Calculated properties

1. tetragonal Ta3Ni2 (space group #139): PET-OMat-S (machine-learned potential) cell volume per atom 15.3 Å³/atom
2. Li4TeS3 (space group P1): r2SCAN cell volume per atom 20.4 Å³/atom
3. TiMg2 (space group P6/mmm): PBEsol cell volume per atom 19.7 Å³/atom
4. cubic Hf2AgGa (space group #225): AM05 cell volume per atom 18.3 Å³/atom
5. Co4ZrTaSi4 (space group Cmmm), -1.6% biaxial strain in the (001) plane: MS-B86bl cell volume per atom 12.6 Å³/atom
6. tetragonal BaBiO2I (space group #107): AM05 cell volume per atom 24.3 Å³/atom; vs expt.: BaBiO2I (Cmcm): volume = 24.69 Å³/atom (diffraction)
7. trigonal Hg3Se2Te (space group #156): r²SCAN+SOC cell volume per atom 31.2 Å³/atom
8. tetragonal LaMnFePb2 (space group #119): r2SCAN (remark: not the ground state) cell volume per atom 24.7 Å³/atom
9. tetragonal Cu2ZnTiS4 (space group #121): LDA cell volume per atom 17.8 Å³/atom
10. BaAuO2 (space group C2/m): MACE-MPA-0 (machine-learned potential) cell volume per atom 18.7 Å³/atom
11. W4Mo (space group Fmmm): PET-OMAD-S (machine-learned potential) cell volume per atom 15.6 Å³/atom
12. Be2Zn4Se2TeS3 (space group Cm): PBEsol cell volume per atom 19.8 Å³/atom
13. wurtzite H4NF, under an applied pressure of 6 GPa: HSE06 cell volume per atom 8.2 Å³/atom; vs expt.: H4NF (P63mc) at ambient pressure: volume = 10.17 Å³/atom (diffraction)
14. Lu2BiAsO8 (space group C2), +1.2% biaxial strain in the (001) plane: r²SCAN+rVV10 (remark: doubtful: the cells may differ in a second way, such as a distortion that only some of them made, so their differences needn't come from the stated change) cell volume per atom 12.0 Å³/atom
15. tetragonal ordered In0.4Ga0.2Al0.4As (space group #119): r2SCAN cell volume per atom 25.0 Å³/atom
16. Mo3Ir (space group Pm-3n), -1% uniaxial strain along [111]: PBEsol cell volume per atom 15.0 Å³/atom
17. zinc-blende gallium mononitride, -2% equibiaxial strain in (110): PBEsol cell volume per atom 11.1 Å³/atom; vs expt.: unstrained GaN (P63mc): volume = 11.52 Å³/atom (diffraction)
18. AuCu4In (space group F-43m): PBEsol cell volume per atom 13.8 Å³/atom
19. rhombohedral Zr2InN (space group #166): HSE03 cell volume per atom 17.3 Å³/atom
20. trigonal ordered In0.25Ga0.75Se0.875S0.125 (space group #156): PET-MAD-S 1.6+D3(BJ) (machine-learned potential) cell volume per atom 25.2 Å³/atom
21. Ti2Tl (space group I4/mmm): MACE-MPA-0 (machine-learned potential) cell volume per atom 19.0 Å³/atom
22. cubic RbNaO (space group #216): SevenNet-0 (machine-learned potential) cell volume per atom 21.1 Å³/atom
23. monoclinic RbAgInF6 (space group #5): PBEsol cell volume per atom 19.2 Å³/atom
24. hexagonal cadmium(II) telluride, under an applied pressure of 8 GPa: PET-OMAD-S (machine-learned potential) cell volume per atom 29.8 Å³/atom; vs expt.: CdTe (F-43m) at ambient pressure: volume = 34.01 Å³/atom (diffraction)
25. tetragonal MnFe2Al3 (space group #123), under an applied pressure of 8 GPa: r2SCAN cell volume per atom 11.6 Å³/atom
26. tetragonal ZnGa2SnN4 (space group #82): MACE-MPA-0+D3(BJ) (machine-learned potential) cell volume per atom 12.5 Å³/atom
27. orthorhombic Sr2HfTe4 (space group #55): PBEsol cell volume per atom 33.6 Å³/atom
28. orthorhombic Bi2S2Se (space group #71): vdW-DF3-opt2 cell volume per atom 29.8 Å³/atom
29. WC-type molybdenum mononitride: PET-OMat-S (machine-learned potential) cell volume per atom 10.2 Å³/atom; vs expt.: MoN (P63mc): volume = 10.01 Å³/atom (diffraction)
30. tetragonal PbTiO3 (space group P4mm), +2% biaxial strain in the (100) plane: LDA cell volume per atom 12.3 Å³/atom; vs expt.: unstrained PbTiO3 (P4mm): volume = 12.63 Å³/atom (diffraction)
31. quartz (silicon(IV) oxide) (space group #152): PET-OMat-S (machine-learned potential) cell volume per atom 13.3 Å³/atom; vs expt.: volume = 13.03 Å³/atom (diffraction)
32. monoclinic CaLaAl2Si2 (space group #12): HSE06 cell volume per atom 22.6 Å³/atom